platinum silicide PtSi [#221] by r2SCAN meta-GGA → electronic density of states near the Fermi level (within about 0.2 eV) 0.294 states/eV per atom, avg. Fermi velocity vF 10.70 10⁵ m/s, relative energy vs. the Pnma polymorph 558.3 meV per atom
W3MoSe8 [Pmm2], +4.5% biaxial strain in the (010) plane, other dimensions held by HSE06@PBE → computed energy band gap 1.0 eV
GeSi₂ [#164], +1.2% uniaxial strain along [1-100] by Tersoff (force field) → average volume per atom 21 Å^3/atom
Li2PtPdZn4 [R-3m] by DFT-LDA → average volume per atom 13 Å^3/atom
ordered SnSe₁.₂₅Te₀.₇₅ [#8], on the lattice of W4Se5Te3 by optB88-vdW → computed energy band gap 0.0 eV
CSi₅ [#12] by PET-OMat-S (machine-learned potential) → formation energy from the elements 0.3 eV atom⁻¹
PbPSe3 [P21/c] by DFT (PBE) → density 5.753 g/cm3, mean nearest-neighbour (NN) spacing 2.399 Å, a-axis length 7.152 Å, lattice parameter b 7.812 Å, unit cell dimension c 11.95 Å, conventional unit cell angle β 124.7 °; vs experiment: density = 6.13 g/cm³ (monoclinic, X-ray), a = 6.91, b = 7.66, c = 11.819 Å (on the paper's own axes)
Sb₂Te₃, isolated sheet by PBEsol+D3(BJ) → EA 4.3 eV
ZnSiN₂ [#160], +2.4% biaxial strain in the (0001) plane, other dimensions held by DFT-LDA → computed smallest direct gap 0.723 eV
ordered Si₀.₅Ge₀.₂₅Sn₀.₂₅ [#156], -4.5% biaxial strain in the (0001) plane by r2SCAN meta-GGA → average volume per atom 22 Å^3/atom
ordered W₀.₅Mo₀.₅SeTe [#156], -1.5% biaxial strain in the (0001) plane by r²SCAN+rVV10 → hole effective mass mh* harmonically averaged over directions 1.092 m0
ordered Ba₀.₅Sr₀.₅TiO₃ [#25], +2.25% uniaxial strain along [100] by DFT (PBEsol) → electron band mass 0.58 m0
InGa₂BP₄ [#156] by r2SCAN meta-GGA → formation energy from the elements -0.2 eV atom⁻¹
SiO2 [P6222], -3% biaxial strain in the (11-20) plane by PET-OMAD-S (machine-learned potential) → strain energy Es 15.10 meV per atom, average in-plane stress (tensile positive) -5.750 GPa
hafnium titanium selenide Hf₂TiSe₆, isolated sheet, +2% uniaxial strain in its plane, at right angles to a shortest lattice vector by r2SCAN meta-GGA → computed smallest direct gap 0.737 eV
Nb3TaN4 [Pm-3m], on the lattice of Nb3VN4 by revPBE (remark: doubtful) → electronic density of states near the Fermi level (within about 0.2 eV) 0.399 states/eV per atom